Computed values

Al1 N4 Nb3 (Pm-3m, cubic) by DFT (PBEsol) -> density of states within about 0.2 eV of the Fermi energy 0.524 states/eV per atom
beta-tridymite SiO2 (P63/mmc) by DFT (PBE) (remark: doubtful) -> directional harmonic mean hole mass ⟨1/m_h*⟩⁻¹ 1.496 m0
MgNi3O4 (R-3m), +1.2% biaxial strain in the (11-20) plane by DFT (PBEsol) -> largest single-site spin moment (m_max) 1.260 Bohr magnetons, energy relative to the unstrained structure 2.439 meV atom⁻¹, mean in-plane stress (negative in compression) 3.960 GPa
Mn3AlC (Pm-3m), no spin by DFT (PBEsol) -> density of states within about 0.4 eV of the Fermi energy 1.535 states/eV per atom, energy relative to the FM-initialized state 123.3 meV per Mn atom
MnP-type NiSi (Pnma), at 20 GPa by r2SCAN meta-GGA (remark: without LO-TO splitting) -> ω_max(Γ) 458 cm⁻¹ [lab value: NiSi (Pnma): highest zone-centre phonon = 398 cm⁻¹ (film, Raman scattering at room temperature)]
O2 Sn1 (P42/nmc, tetragonal) by r2SCAN+rVV10 -> calculated bandgap 1.53 eV [lab value: O2 Sn1 (P42/mnm): band gap = 3.5 eV (approximate)]
Co1 Ge6 Ni2 (Immm, orthorhombic) by vdW-DF-cx -> density of states within about 0.2 eV of the Fermi energy 0.358 states/eV per atom
In1 N8 Sc1 Y6 (P2/m, monoclinic) by PET-MAD-S 1.6 (machine-learned potential) -> minimum optical phonon frequency ω_min at the Γ point (imaginary modes negative) 91.45 cm⁻¹
Ge1 Mg4 O8 Si1 (P3m1, trigonal) by DFT (PBEsol) -> electron effective mass m* 0.41 m0
MgSiAs2O8 (Amm2), +2% uniaxial strain along [010] by HSE06@PBE -> calculated bandgap 4.06 eV
Cd4 Se3 Te1 (P3m1, trigonal), under uniaxial strain of +3% in the [0001] direction by PET-OMat-S+D3(BJ) (machine-learned potential) -> minimum optical phonon frequency ω_min at the Γ point (imaginary modes negative) 24.95 cm⁻¹
chalcopyrite CuGaSe2, under uniaxial strain of -1% in the [110] direction by DFT (PBEsol) -> mean atomic volume 21.4 A^3/atom [lab value: unstrained CuGaSe2 (I-42d): volume = 21.76 Å³/atom (293 K, diffraction)]
Hf3 S10 Zr2 (P-3m1, trigonal) by MACE-MPA-0+D3(BJ) (machine-learned potential) -> mean atomic volume 21.8 A^3/atom
rutile WO2 (P42/mnm) by DFT (PBE) (remark: doubtful: it includes the strain energy of another functional's geometry) -> E_form -1.84 eV/atom [lab value: WO2 (P21/c): formation enthalpy = -570 kJ/mol (298 K)]
Bi1 In1 (Fm-3m, cubic) by PBE+D3 (remark: without LO-TO splitting) -> ω_max(Γ) 90 cm⁻¹
Al1 Li1 O6 Zr2 (P4/mmm, tetragonal) by SevenNet-0 (machine-learned potential) (remark: without LO-TO splitting) -> ω_max(Γ) 809 cm⁻¹
Cu3Au-type HfRh3, -3.6% biaxial strain parallel to (001), zero out-of-plane strain by r2SCAN+SOC -> density of states within about 0.2 eV of the Fermi energy 0.758 states/eV per atom, Fermi-surface average of v_F 4.857 10⁵ m/s, energy relative to the unstrained structure 73.32 meV atom⁻¹, mean in-plane stress (negative in compression) -23.83 GPa
SrIn2Ag (P4/mmm), +3% uniaxial strain along [100] by DFT (PBEsol) (remark: doubtful) -> energy relative to the unstrained structure 3.658 meV atom⁻¹
C2 Cs1 Lu1 O6 (C2/c, monoclinic), under uniaxial strain of +1% in the [100] direction by r2SCAN+D4 -> calculated lowest direct bandgap 5.243 eV
Nb1 S8 W3 (P-6m2, hexagonal), +3% equibiaxial strain in (0001) by PBE+D3(BJ) (remark: doubtful) -> density of states within about 0.4 eV of the Fermi energy 0.191 states/eV per atom
Y2Re4SiGeC2 (Amm2), -1.6% biaxial strain in the (001) plane by DFT (PBEsol) -> mean atomic volume 15.3 A^3/atom
Sn3C2Ge (P63mc), -2.25% biaxial strain in the (0001) plane, other dimensions held by r2SCAN meta-GGA -> average nearest-neighbor distance 2.249 angstrom, minimum first-shell coordination distance d_min of Sn 2.185 angstrom, d_max from Sn to its first coordination shell 2.238 angstrom
Al2 Ga4 N5 P1 (P3m1, trigonal), +2.4% equibiaxial strain in (0001) by DFT (PBE) -> lattice parameter a 3.361 angstrom, unit-cell parameter c 16.06 angstrom, density ρ 4.585 g/cm3, average nearest-neighbor distance 1.984 angstrom, minimum first-shell coordination distance d_min of P 2.235 angstrom, d_max from P to its first coordination shell 2.395 angstrom
Mo1 Se3 Te1 W1 (P3m1, trigonal), 4.5 GPa by HSE06@PBE -> calculated lowest direct bandgap 1.778 eV
face-centered cubic Au by DFT-LDA -> C44 37.83 GPa, isotropic Poisson ratio (VRH) 0.437, polycrystalline P-wave velocity 3.412 km/s, S-wave velocity of the polycrystalline material 1.139 km/s, Debye temperature from elastic constants 151.1 K [lab value: C44 = 42 GPa (fcc, 298 K), Poisson's ratio = 0.42 (hard drawn), longitudinal speed of sound = 3.24 km/s (polycrystal, 295 K), transverse speed of sound = 1200 m/s, or 1.2 km/s (293 K, hard-drawn), Debye temperature = 164 K (calorimetric, low temperature)]
Ga1 P1 (R-3m, rhombohedral), +1.5% biaxial strain parallel to (0001), zero out-of-plane strain by DFT (PBEsol) -> average nearest-neighbor distance 2.304 angstrom, minimum first-shell coordination distance d_min of Ga 2.396 angstrom, d_max from Ga to its first coordination shell 2.460 angstrom
La2YLuO6 (Pm) by MACE-MPA-0 (machine-learned potential) -> mean atomic volume 15.2 A^3/atom
Ga3TeSeS, sheet, +1.5% biaxial strain in its plane by DFT (PBE) -> electron effective mass m* 0.18 m0
C4 Si3 Zr1 (P3m1, trigonal) by DFT-LDA -> electron effective mass m* 0.21 m0
β-MoGe2 (I4/mmm), -1% biaxial strain in the (001) plane by DFT (PBEsol) -> out-of-plane strain ε_⊥ for the (001) orientation 0.508 %
Au2 Co1 Cu1 Sn4 (P2/m, monoclinic) by SevenNet-l3i5 (machine-learned potential) -> mean atomic volume 20.7 A^3/atom
Ni2 Pd1 (I4/mmm, tetragonal), NM calculation by DFT (PBE) -> relative energy E_rel (FM-initialized state taken as zero) 68.79 meV per Ni atom